Simulation summary

Within r2SCAN+rVV10, KNa₂BiF₆ (space group No. 31) is found to have a mean atomic volume of 14.6 Å^3/atom.
Na₃Pd₂Hg₃ (space group No. 122) was studied in r2SCAN meta-GGA, where its mean atomic volume equals 19.9 Å^3/atom.
Within GGA-PBEsol, LuPdAl (space group No. 189) is found to have a mean atomic volume of 18.6 Å^3/atom.
TaIr₃ (space group No. 194) was studied in r2SCAN meta-GGA, where its mean atomic volume equals 14.8 Å^3/atom. Experiment gives TaIr3 (Pm-3m) a volume of 14.67 Å³/atom (diffraction).